First-principles data

r²SCAN+D3(BJ) predicts that LiH4WNS4 [I-4, No. 82] (remark: without LO-TO splitting) has a highest optical phonon frequency at Γ of 3380 1/cm. r2SCAN gives CsMgZn3Bi3 [Pmm2] (remark: without LO-TO splitting) a highest optical phonon frequency at Γ of 235 1/cm. PBEsol gives B6N5As [Pmm2, No. 25] (remark: without LO-TO splitting) a highest optical phonon frequency at Γ of 1133 1/cm. LDA predicts that KLi2Bi [Pmmn, No. 59] (remark: without LO-TO splitting) has a highest optical phonon frequency at Γ of 387 1/cm. MACE-MPA-0 (machine-learned potential) gives TiVMoPt [F-43m, No. 216] (remark: without LO-TO splitting) a highest optical phonon frequency at Γ of 237 1/cm. r2SCAN predicts that NbPt3 [Pm-3m] (on the lattice of NbCo3) (remark: without LO-TO splitting) has a highest optical phonon frequency at Γ of 344 1/cm. PBEsol predicts that ZrAuCu4 [F-43m] (+1.6% biaxial strain in the (111) plane) (remark: without LO-TO splitting) has a highest optical phonon frequency at Γ of 326 1/cm. BLYP predicts that cubic BaFeO3 [Pm-3m, No. 221] (remark: without LO-TO splitting) has a highest optical phonon frequency at Γ of 422 1/cm. r2SCAN predicts that Ge3N4 [P31c] (-2.4% uniaxial strain along [11-20]) (remark: without LO-TO splitting) has a highest optical phonon frequency at Γ of 913 1/cm. In the lab, unstrained Ge3N4 (Fd-3m) shows a highest zone-centre phonon of 854 cm⁻¹ (polycrystal, Raman). LDA predicts that Sr2OPo [P4/nmm] (remark: without LO-TO splitting) has a highest optical phonon frequency at Γ of 411 1/cm. PBEsol gives V3Ag [Cmmm] (remark: without LO-TO splitting) a highest optical phonon frequency at Γ of 268 1/cm. SevenNet-0+D3(BJ) (machine-learned potential) predicts that Sc4O4I3Br [Cm, No. 8] (remark: without LO-TO splitting) has a highest optical phonon frequency at Γ of 511 1/cm. PET-MAD-S 1.6 (machine-learned potential) predicts that CGeSi3 [R3m, No. 160] (remark: without LO-TO splitting) has a highest optical phonon frequency at Γ of 791 1/cm. HSE06 gives arsenopyrite-type FeAsTe (uniaxially strained by -3% along [010], zero transverse strain) (remark: without LO-TO splitting) a highest optical phonon frequency at Γ of 365 1/cm. PBEsol gives In5Ga2P5As2 [R3m, No. 160] (at a pressure of 2 GPa) (remark: without LO-TO splitting) a highest optical phonon frequency at Γ of 371 1/cm. HSE06 predicts that Pt4GeSi [P4/mmm, No. 123] (remark: without LO-TO splitting) has a highest optical phonon frequency at Γ of 388 1/cm. r2SCAN predicts that Co2TaSi2 [I4/mmm, No. 139] (remark: without LO-TO splitting) has a highest optical phonon frequency at Γ of 579 1/cm. PBEsol predicts that CaCd2Zn2Te5 [R3m, No. 160] (+1.5% [0001] uniaxial strain) (remark: without LO-TO splitting) has a highest optical phonon frequency at Γ of 227 1/cm. PBEsol gives TiNb2TaC3 [R3m, No. 160] (remark: without LO-TO splitting) a highest optical phonon frequency at Γ of 687 1/cm. r2SCAN gives Au2Ag5 [C2/m, No. 12] (remark: without LO-TO splitting) a highest optical phonon frequency at Γ of 150 1/cm. PBEsol gives ScV5 [Cmmm] (on the lattice of ScMo5) (remark: without LO-TO splitting) a highest optical phonon frequency at Γ of 242 1/cm. MACE-MPA-0+D3(BJ) (machine-learned potential) predicts that Bi2OS2 [P4/nmm, No. 129] (-1.5% isotropic strain within the (110) plane) (remark: without LO-TO splitting) has a highest optical phonon frequency at Γ of 517 1/cm. PBEsol predicts that SrRuTeO6 [P312, No. 149] (at a pressure of 20 GPa) (remark: without LO-TO splitting) has a highest optical phonon frequency at Γ of 739 1/cm. PBEsol gives Zr2CdZn6 [P6/mmm, No. 191] (remark: without LO-TO splitting) a highest optical phonon frequency at Γ of 226 1/cm.